compound  symmetry  case  experiment  theory  remark  calculated smallest direct gap [eV]
cubic disodium oxide  Pn-3m  -  -  PBE  -  0.667
monoclinic Ga4PAs3  Pm  1 GPa  Ga4PAs3 (alloy, F-43m): band gap 1.72 eV (film, photoluminescence)  PBEsol  -  0.745
hexagonal In2GaAlO6  P-6m2  9 GPa  -  RPBE  -  2.152
rutile titania  P42/mnm  (001) plane strained biaxially by +1.5%  unstrained TiO2 (rutile, P42/mnm): smallest direct gap 3.2 eV  GW (G0W0 from PBE)  -  3.070
HfZrSnS6  -  freestanding sheet, -1.2% in-plane biaxial strain  -  PBE  -  1.262
rocksalt cesium chloride  Fm-3m  +2% strain along the [110] axis, no transverse cell relaxation  unstrained CsCl (Pm-3m): band gap 8.2 eV  GW (G0W0 from PBE)  -  7.555
rhombohedral magnesium hafnate  R32  -  -  PBE0@PBE  -  7.340
orthorhombic GeSi4  Imma  -  -  PBE  -  0.491
rutile hafnium dioxide  -  +1% [110] uniaxial strain  unstrained HfO2 (monoclinic, P21/c): smallest direct gap 5.61 eV (powder, 300 K, diffuse reflectance)  HSE03  -  5.235
tetragonal K2TaNbO6  P4/mmm  (001) plane strained biaxially by +2%  -  PBE  -  1.965
monoclinic InGa3P3As  Cm  (001) in-plane biaxial strain of -3%, no out-of-plane cell relaxation  -  PBEsol  -  1.058
diamond (carbon)  -  -1% [001] uniaxial strain  unstrained C (diamond, Fd-3m): smallest direct gap 7.3 eV  HSE06@PBE  -  6.722
BaCaTi2O6  P4/mmm  -  -  PBEsol  -  2.063
rhombohedral germanium monotelluride  -  -  -  HSEsol  -  0.735
trigonal HgZnSe2  P3m1  -  -  B3PW91  -  0.931
NaMn2InTe4  I-42m  -  -  r2SCAN+rVV10  -  2.043
rhombohedral SrAl2ZrO6  R32  -  -  HSE06  -  5.025
tetragonal NaZnP  P4/nmm  +3% strain along the [001] axis, no transverse cell relaxation  -  PBEsol  -  0.890
monoclinic HgZn5Se6  Pm  (001) plane strained biaxially by -1%  -  HSE06@PBE  -  1.603
trigonal In2AlAs2Sb  P3m1  6 GPa  -  SCAN  doubtful: the gap is so narrow that the bands may be crossed or inverted  0.053
rhombohedral BaAl2SnO6  R32  4.5 GPa  -  HSE06@PBE  -  1.663
hexagonal Ge3Si3N8  P-6  -  -  MS2  -  3.596
rhombohedral CdPbSSe  R3m  -  -  HSE06  -  1.430
monoclinic CdZnSeTe  Pm  (001) in-plane biaxial strain of +2%, no out-of-plane cell relaxation  -  HSE06@PBE  -  1.229